Simulation summary

We ran r²SCAN on ZrPd3 [Pm-3m] and found that its formation energy is -0.83 eV per atom. Measurements on ZrPd3 (P63/mmc) find a formation enthalpy of -337.6 kJ/mol, or -0.8747 eV/atom (powder, direct synthesis calorimetry).
When zinc-blende SrO [F-43m] is calculated with r2SCAN+SOC, the volume is 21.8 Å³ per atom. Experimentally, SrO (Fm-3m) has a volume of 17.18 Å³/atom (diffraction).
When AlSb [F-43m] is calculated with PBEsol+D3(BJ) (remark: doubtful: it includes the strain energy of another functional's geometry), the formation energy is -0.03 eV per atom. Experiment gives AlSb (F-43m) a formation enthalpy of -50.2 kJ/mol.
We ran SevenNet-l3i5 (machine-learned potential) on Hf₂MnRh [P4/mmm] (-1.6% axial strain in the [110] direction) (remark: without LO-TO splitting) and found that its highest zone-center phonon is 193 cm⁻¹.
We ran GGA-PBEsol on SrPtGa₂ [R-3m] and found that its density of states within about 0.2 eV of the Fermi level is 0.761 states/eV per atom, its mean Fermi velocity is 4.404 10⁵ m/s, its shear modulus (Hill average) is 30.43 GPa, its Young's modulus (Hill average) is 79.64 GPa, its elastic constant C11 is 160.3 GPa and its elastic constant C12 is 70.95 GPa.
When Y₆Zn₃AlGa₂ [Immm] (+2.4% axial strain in the [001] direction) is calculated with HISS, the volume is 23.2 Å³ per atom.
When SrMg₂Ti₂O₇ [Imm2] is calculated with MACE-MPA-0 (machine-learned potential) (remark: without LO-TO splitting), the highest zone-center phonon is 746 cm⁻¹.
When Ti₂ZnGa [P4/mmm] is calculated with r²SCAN, the density of states within about 0.2 eV of the Fermi level is 0.835 states/eV per atom and the mean Fermi velocity is 2.888 10⁵ m/s.
We ran HSE on Sc2Se [P4/nmm] (remark: without LO-TO splitting) and found that its highest zone-center phonon is 248 cm⁻¹.
We ran r²SCAN on TiN [P-6m2] and found that its formation energy is -1.61 eV per atom. Experimentally, TiN (fcc, Fm-3m) has a formation enthalpy of -338 kJ/mol.
We ran Stillinger-Weber (force field) on Cd₅HgSe₄Te₂ [P3m1] (+4.5% axial strain in the [11-20] direction) and found that its energy relative to the unstrained cell is 11.53 meV/atom and its uniaxial stress, positive in tension is 2.749 GPa.
We ran GGA-PBEsol on Rb₂PdTeSe [Imm2] and found that its static dielectric constant is 10.8.